## tetragonal La$_{2}$CoO$_{4}$ [I4/mmm, #139]
PBE+U results
V/N: 15 Å³ per atom
measured: La2CoO4 (Cmce): volume 13.50 Å³/atom (diffraction)

## tetragonal CeMg$_{8}$C [P4/nmm, #129]
r2SCAN results
V/N: 22 Å³ per atom

## monoclinic PdBi [P2$_{1}$/c, #14]
r2SCAN results
V/N: 22 Å³ per atom
measured: PdBi (P63/mmc): volume 22.04 Å³/atom (diffraction)

## U4BeSi3 [Pmmn]
r2SCAN results
V/N: 18 Å³ per atom

## monoclinic BiCl$_{3}$ [P2$_{1}$/c, #14]
r2SCAN+D4 results
V/N: 26 Å³ per atom
measured: BiCl3 (Pna21): volume 27.58 Å³/atom (diffraction)

## tetragonal PdK2I2Br4 [I4/mmm]
r2SCAN+rVV10 results
V/N: 33 Å³ per atom

## full-Heusler Rh$_{2}$NiSn
r2SCAN results
V/N: 14 Å³ per atom
measured: volume 14.44 Å³/atom (diffraction)

## rhombohedral CsTlY$_{2}$Te$_{4}$ [R$\bar{3}$m, #166]
r2SCAN+rVV10 results
V/N: 36 Å³ per atom

## orthorhombic Yb$_{2}$Ga [Pnma, #62]
r2SCAN results
V/N: 26 Å³ per atom

## Ac2NiFeO6 [Fm-3m]
r2SCAN results
V/N: 12 Å³ per atom

## tetragonal Ba$_{3}$MnSbF$_{5}$ [P4/nmm, #129]
r2SCAN+U results
V/N: 22 Å³ per atom

## Li2ThTc2O7 [I4/mmm]
r2SCAN results
V/N: 12 Å³ per atom

## monoclinic Tl$_{2}$Cu$_{2}$HfSe$_{4}$ [C2/m, #12]
r2SCAN+rVV10 results
V/N: 23 Å³ per atom

## RbAgBi2Se4 [R-3m]
r2SCAN+rVV10 results
V/N: 28 Å³ per atom

## tetragonal Zr$_{3}$O$_{4}$Te$_{2}$ [P4/nmm, #129]
r2SCAN+rVV10 results
V/N: 17 Å³ per atom

## orthorhombic TlInI$_{2}$ [Amm2, #38]
r2SCAN+rVV10 results
V/N: 37 Å³ per atom

## cubic CrMnBe$_{4}$ [F$\bar{4}$3m, #216]
r2SCAN results
V/N: 9 Å³ per atom

## trigonal Mn$_{2}$I$_{3}$Br [P3m1, #156]
r2SCAN+rVV10 results
V/N: 32 Å³ per atom

## MnMoO4·H2O [C2/c]
r2SCAN+U+rVV10 results
V/N: 12 Å³ per atom

## Cr2V3O6 [C2/m]
r2SCAN+U results
V/N: 10 Å³ per atom

## monoclinic CaYNiSi$_{2}$ [C2/m, #12]
r2SCAN results
V/N: 20 Å³ per atom

## delta-Ni$_{3}$Sb
r2SCAN results
V/N: 13 Å³ per atom
measured: volume 13.02 Å³/atom (diffraction)

## cubic KBaCrF$_{6}$ [F$\bar{4}$3m, #216]
r2SCAN+U results
V/N: 15 Å³ per atom

## orthorhombic Cs$_{2}$O [Pbcn, #60]
r2SCAN+rVV10 results
V/N: 30 Å³ per atom
measured: Cs2O (R-3m): volume 33.10 Å³/atom (diffraction)